DFT results

tetragonal NaBaIn2GaP4 [P-42m, #111], uniaxial [001] strain of -1.5%
functional: PET-MAD-S 1.6 (machine-learned potential)
cell volume per atom: 28 Å^3/atom

cubic Sr2CaWO6 [Fm-3m, #225], pressurized to 8 GPa
functional: DFT (PBE)
cell volume per atom: 14 Å^3/atom
experimental value: Sr2CaWO6 (P21/c) at ambient pressure: volume 13.84 Å³/atom (293 K, diffraction)